Formula  Space group  Case  Theory  Remark  Largest spin moment on one atom [μB]  experiment
cubic CaRbF3  -  neutral vacant rubidium site (Vac_{Rb}), supercell of 40 atoms  hybrid DFT (HSE06)  doubtful: the cell's symmetry or starting geometry may have kept it from a lower structure  0.057  -
rhombohedral CrNaSe2  R-3m, #166  (11-20) slab, film thickness 3.7 Å  DFT-PBEsol  -  2.766  -
monoclinic MnPS3  C2/m, #12  2D form, number of layers: 2  DFT (LDA)  not the ground state  4.101  -
tolbachite (CuCl2)  C2/m, #12  2D form, number of layers: 2  r2SCAN+D3(BJ)  -  0.551  -
tetragonal AlLaCaO4  I4mm, #107  neutral vacant calcium site (Vac_{Ca}), supercell of 35 atoms  rSCAN  -  0.165  -
trigonal Zr4VTa3C4N4  P3m1, #156  -  DFT (r2SCAN)  doubtful  0.886  -
GaAlN2  P3m1  C substituting for N (site 5 of 6), 5.56% C  RPBE  -  0.161  -
Cs2TiPCl  P-6m2  (11-20) surface, 4.3 Å film  hybrid DFT (HSE06)  -  1.383  -
tetragonal LaCeSb2Te2  P4mm, #99  neutral vacant tellurium site (Vac_{Te}) (next to 4 Ce and 1 La), supercell of 24 atoms  DFT-PBEsol  -  0.731  -
rhombohedral Bi2MnTe4  R-3m, #166  -  TPSS  -  4.188  ordered moment 4.04 μB (for Mn, 10 K, neutron powder diffraction)
orthorhombic CrLaO3  -  -  PBEsol+U  not the ground state  2.819  ordered moment 2.8 μB (perovskite, for Cr)
tetragonal GdNaO2  I4_1/amd, #141  (001) slab, film thickness 5.3 Å  DFT-PBE  -  6.765  -
cubic perovskite VRbF3  -  -  DFT-PBEsol  -  2.516  -
LaGd3O6  Pm  -  DFT (r2SCAN)  -  6.848  -
EuZn2P2  P-3m1  (11-20) surface, 8.0 Å film  DFT-PBEsol  -  6.768  -
alpha-MoCl3  C2/m  -  DFT (LDA)  -  0.283  -